{"formula": "SnAl2BaO6", "sg": "No. 155", "xc": "HSE06@PBE", "computed band-gap energy [eV]": 1.7}
{"formula": "Ti3SrBa2O9", "sg": "No. 123", "case": "-1.5% uniaxial strain parallel to [100]", "xc": "DFT (PBEsol)", "me* [m_e]": 0.56}
{"formula": "MgGeN2", "sg": "No. 156", "lab value": "MgGeN2 (Pna21): band gap 4.28 eV (film, optical transmittance)", "xc": "HSEsol", "computed minimum vertical band gap [eV]": 1.366}
{"formula": "GaInSSe", "sg": "No. 187", "xc": "GW (G₀W₀@PBE)", "computed band-gap energy [eV]": 1.4}
{"formula": "Ti6BSi2", "sg": "P-62m", "case": "+4.5% shear strain between [1-100] and [0001]", "xc": "DFT (PBE)", "computed band-gap energy [eV]": 0.0}
{"formula": "TaVS5", "sg": "I4mm", "case": "at 3 GPa", "xc": "rev-vdW-DF2", "density of states within about 0.2 eV of the Fermi energy [states/eV per atom]": 0.545}
{"formula": "spinel CoCr2O4", "sg": "Fd-3m", "case": "-0.8% biaxial strain in the (001) plane", "lab value": "unstrained CoCr2O4 (spinel, Fd-3m): density 5.24 g/cm³ (X-ray density)", "xc": "DFT (PBEsol)", "density ρ [g/cm3]": 5.297, "average nearest-neighbor distance [Å]": 1.961, "shortest Co nearest-neighbour distance [Å]": 1.952, "longest Co bond length in the first coordination shell [Å]": 1.952, "lattice strain perpendicular to the (001) planes [%]": 0.959}
{"formula": "marcasite-type RuAs2", "sg": "No. 58", "case": "at 16 GPa", "lab value": "RuAs2 (Pnnm): a = 5.41, b = 6.17 Å (on the paper's own axes); RuAs2 (anduoite (marcasite type), Pnnm) at ambient pressure: density 8.25 g/cm³", "xc": "DFT (PBEsol)", "cell length a [Å]": 5.317, "b [Å]": 6.034, "unit-cell edge length c [Å]": 2.863, "density ρ [g/cm3]": 9.071, "average nearest-neighbor distance [Å]": 2.373, "shortest Ru nearest-neighbour distance [Å]": 2.373}
{"formula": "Ge15Si", "sg": "No. 6", "case": "-3% uniaxial strain parallel to [010]", "xc": "DFT (PBEsol)", "average volume per atom [Å3/atom]": 22}
{"formula": "Co3Ru3MoTa", "sg": "No. 6", "xc": "SevenNet-l3i5 (machine-learned potential)", "compression modulus [GPa]": 247}
{"formula": "ReSnS2Se2", "sg": "No. 156", "case": "(0001)-plane biaxial strain: +1%", "xc": "rev-vdW-DF2", "computed band-gap energy [eV]": 0.0}
{"formula": "Cs2AgTaS4", "sg": "Fddd", "case": "+3% uniaxial strain along [001]", "xc": "DFT (PBEsol)", "longest Ta bond length in the first coordination shell [Å]": 2.290, "average strain perpendicular to the loading direction [%]": -0.633}
{"formula": "Sn4Rh6YLa", "sg": "No. 191", "xc": "rev-vdW-DF2", "average volume per atom [Å3/atom]": 20}
{"formula": "CrBr3", "case": "two-dimensional crystal", "xc": "HSE06 hybrid DFT", "ionization potential (IP) [eV]": 7.6}
{"formula": "SnAuLi2", "sg": "No. 216", "xc": "r2SCAN meta-GGA", "computed band-gap energy [eV]": 0.0}
{"formula": "Zr3CN2", "sg": "No. 164", "case": "(11-20)-plane biaxial strain: +0.75%", "xc": "rev-vdW-DF2", "density of states within about 0.2 eV of the Fermi energy [states/eV per atom]": 0.315}
{"formula": "Fe2ZnMgF10", "sg": "No. 5", "xc": "LAK", "remark": "not the ground state", "highest spin moment of any atom [μB]": 4.315}
{"formula": "InAgCs2Cl6", "sg": "No. 225", "case": "in the Cs2AgInBr6 lattice", "xc": "r2SCAN meta-GGA", "remark": "doubtful", "harmonic mean of the directional hole effective masses [m_e]": 0.867}
{"formula": "zinc blende AlAs", "lab value": "bulk modulus 77 GPa (zincblende)", "xc": "r2SCAN meta-GGA", "compression modulus [GPa]": 76}
{"formula": "Au5HCl4", "sg": "No. 139", "xc": "DFT-LDA", "remark": "doubtful: it relaxed to a cell whose proportions differ from the given one's by over 8%", "average volume per atom [Å3/atom]": 21}
{"formula": "LaTaN2O", "sg": "Fmmm", "case": "-2% uniaxial strain along [010]", "xc": "r2SCAN meta-GGA", "longest Ta bond length in the first coordination shell [Å]": 2.079, "average strain perpendicular to the loading direction [%]": 0.471}
{"formula": "Si3C2Ge", "sg": "No. 36", "case": "at 16 GPa", "xc": "SCAN", "remark": "doubtful", "density of states within about 0.4 eV of the Fermi energy [states/eV per atom]": 0.198}
{"formula": "alpha-quartz SiO2", "sg": "No. 154", "case": "(0001)-plane biaxial strain: -1%", "lab value": "unstrained SiO2 (P3221): volume 13.03 Å³/atom (diffraction)", "xc": "Vashishta (force field)", "average volume per atom [Å3/atom]": 12}
{"formula": "Ti3HfSi8", "sg": "No. 38", "case": "(100)-plane biaxial strain: -1%", "xc": "PET-OMat-S (machine-learned potential)", "elastic strain energy [meV atom⁻¹]": 2.136, "average in-plane normal stress (+ tensile, − compressive) [GPa]": -2.312}
{"formula": "NiCoRu2Si8", "sg": "No. 10", "xc": "DFT (PBEsol)", "average volume per atom [Å3/atom]": 14}
{"formula": "lisitsynite (KBSi2O6)", "xc": "r²SCAN+D3(BJ)-ATM", "me* [m_e]": 0.52}
{"formula": "NbB2", "sg": "No. 191", "case": "in the VB2 lattice", "lab value": "unstrained NbB2 (ε, AlB2 type, P6/mmm): Young's modulus 637 GPa", "xc": "DFT (PBEsol)", "density of states within about 0.2 eV of the Fermi energy [states/eV per atom]": 0.228, "average electron speed at the Fermi level [10⁵ m/s]": 10.70, "isotropic shear modulus μ (Hill approximation) [GPa]": 360.2, "VRH Young's modulus [GPa]": 891.8, "elastic stiffness coefficient c11 [GPa]": 1002, "elastic stiffness coefficient c12 [GPa]": 281.9}
{"formula": "GaInPAs", "sg": "No. 6", "xc": "DFT (PBEsol)", "average volume per atom [Å3/atom]": 24}
{"formula": "zinc blende HfC", "case": "+1.5% uniaxial strain parallel to [001]", "xc": "GLLB-SC", "remark": "doubtful", "me* [m_e]": 0.51}
{"formula": "SnSiO3", "sg": "No. 38", "xc": "DFT-LDA", "computed band-gap energy [eV]": 0.8}
{"formula": "AlLaMgO4", "sg": "No. 107", "xc": "r2SCAN meta-GGA", "average volume per atom [Å3/atom]": 12}
{"formula": "Sn4Cu3Pt", "sg": "No. 10", "case": "(010)-plane biaxial strain: -1%", "xc": "DFT-LDA", "remark": "doubtful", "density of states within about 0.2 eV of the Fermi energy [states/eV per atom]": 0.312, "elastic strain energy [meV atom⁻¹]": 1.542}